Simulation summary

L10 FeNi, (110) slab, 7.1 Å thick film by LDA => net spin moment 1.66 Bohr magnetons per atom
TaVWSi6 (space group I4mm), (110) surface, 9.0 Å film by PBEsol => specific surface energy 2.42 J m-2
ordered Hf0.75Zr0.25Se2 (space group P2/m, #10), 2D sheet, 2-layer by rev-vdW-DF2 => VBM depth below vacuum 5.77 eV
ordered In0.5Al0.5As0.875Sb0.125 (space group Pm, #6), selenium incorporated on the arsenic sublattice (site 6 of 7), 1 of 14 replaced by PBE => calculated energy gap between occupied and unoccupied states 0.000 eV
AsP (space group R3m, #160), (11-20) slab, 21.8 Å thick film by PBE => E_vac − E_CBM 4.80 eV
W4Se7Te (space group P3m1), neutral Se interstitial, 36-atom cell, from the pure elements by rev-vdW-DF2 (remark: doubtful: it includes the strain energy of another functional's geometry) => defect formation enthalpy ΔHf 2.62 eV
ordered InP0.6As0.4 (space group Cm, #8), (010) slab, 4.3 Å thick film by PBE => avg. NN distance rNN 2.541 angstrom, slab thickness between the outermost nuclei 2.975 angstrom, smallest interatomic separation 2.512 angstrom
L10 FePd (space group P4/mmm), (110) surface, 3.8 Å film by PBEsol => specific surface energy 2.11 J m-2
InSc2N3 (space group P-3m1, #164), neutral nitrogen monovacancy (next to 6 Sc), 24-atom supercell, referenced to the pure elements by PET-MAD-S 1.6 (machine-learned potential) => defect formation enthalpy ΔHf 4.77 eV
tetragonal FeTe (space group P4/nmm) by optB88-vdW => near-Fermi-level density of states (DOS, window half-width ≈ 0.2 eV) 0.685 states/eV per atom, ⟨vF⟩ 3.161 10⁵ m/s, spin polarization near EF 16.03 %, maximum local spin moment 2.103 Bohr magnetons; vs experiment: ordered moment 2.3 μB (for Fe, approximate)
AlBN2, 2D sheet by PBEsol => E_vac − E_CBM 1.98 eV
TiSn2SSe5 (space group Cm), Sb substituting for Sn (next to 1 S and 5 Se), 1 in 6 by rev-vdW-DF2 => substitution energy 0.35 eV
AgLi (space group I41/amd, #141) by WC => atomic volume 15.6 Å³ per atom; vs experiment: AgLi (Pm-3m): volume 15.90 Å³/atom (diffraction)
In2PBr (space group Pmn21, #31) by PBE+rVV10L (remark: doubtful: the gap is so narrow that the bands may be inverted) => electron effective mass m* 0.29 m_e
Al3NiPtTi (space group Amm2, #38), (010) slab, 3.9 Å thick film by r2SCAN => near-Fermi-level density of states (DOS, window half-width ≈ 0.2 eV) 0.687 states/eV per atom
Pb2CGe (space group R3m) by SevenNet-l3i5 (machine-learned potential) => wavenumber of the lowest-lying optical phonon at the Brillouin zone centre (negative if imaginary) 36.17 cm^-1
Ga5InP6 (space group Cm, #8) by PBEsol => atomic volume 20.9 Å³ per atom
W3Ge2Si4, (100)-oriented film, ~12 Å thick ({112} of the parent tetragonal lattice), outermost Si replaced by Pt by LDA => near-Fermi-level density of states (DOS, window half-width ≈ 0.2 eV) 0.558 states/eV per atom
Hg2ZnCd9S12 (space group Cm, #8) by r2SCAN => electron effective mass m* 0.14 m_e
ordered Si0.25Ge0.75O2 (space group C2, #5) by PBE+D3(BJ) => calculated maximum bandgap in the neighbourhood of the Fermi energy 3.497 eV, calculated energy gap between occupied and unoccupied states 3.497 eV
fergusonite yttrium orthoniobate, (110) slab, 4.8 Å thick film by PBE => avg. NN distance rNN 1.935 angstrom, slab thickness between the outermost nuclei 4.108 angstrom, smallest interatomic separation 1.827 angstrom
NiRuHf2 (space group P4/mmm, #123) by PBEsol (remark: without LO-TO splitting) => highest Γ-point phonon frequency 185 cm^-1
Pd3Na (space group I4/mmm, #139), (100) slab, 7.9 Å thick film by PBEsol => E_vac − EF 4.07 eV
gallium sesquitelluride (Ga2Te3) (space group Cc, #9), (010) slab, 6.4 Å thick film by PBE => specific surface energy 0.25 J m-2
Sr2TeSe (space group P4/mmm) by GW (G₀W₀@PBE) => calculated band gap 2.92 eV
boron nitride (BN) (space group P-6m2, #187) by rVV10 => atomic volume 9.1 Å³ per atom; vs experiment: BN (F-43m): volume 5.91 Å³/atom (diffraction)
PtCsRbI6 (space group F-43m, #216) by PBEsol => a 11.22 angstrom
cadmium zirconate (CdZrO3) (space group R3c, #161), hafnium incorporated on the zirconium sublattice, 1 of 6 replaced by HSE06@PBE => calculated maximum bandgap in the neighbourhood of the Fermi energy 4.131 eV, calculated energy gap between occupied and unoccupied states 4.131 eV
ordered Mg0.4Zn0.6O (space group Cm, #8), neutral zinc monovacancy (site 2 of 3), 30-atom simulation cell by r2SCAN => net spin magnetic moment per cell 2 Bohr magnetons, maximum local spin moment 0.297 Bohr magnetons
Mo2WNb (space group Cmmm, #65), (010) slab, 4.5 Å thick film by PBEsol => avg. NN distance rNN 2.562 angstrom, slab thickness between the outermost nuclei 2.394 angstrom, smallest interatomic separation 2.502 angstrom
CdI2-type FeBr2 (space group P-3m1), Sb substituting for Fe, 25% Sb by r2SCAN => near-Fermi-level density of states (DOS, window half-width ≈ 0.4 eV) 0.315 states/eV per atom, spin polarization near EF -97.63 %, net spin magnetic moment per cell 11 Bohr magnetons, maximum local spin moment 3.267 Bohr magnetons
nickelous oxide (NiO) (space group R-3m, #166), gold incorporated on the nickel sublattice, 1 of 14 replaced by PBEsol => net spin magnetic moment per cell 1.003 Bohr magnetons, maximum local spin moment 1.271 Bohr magnetons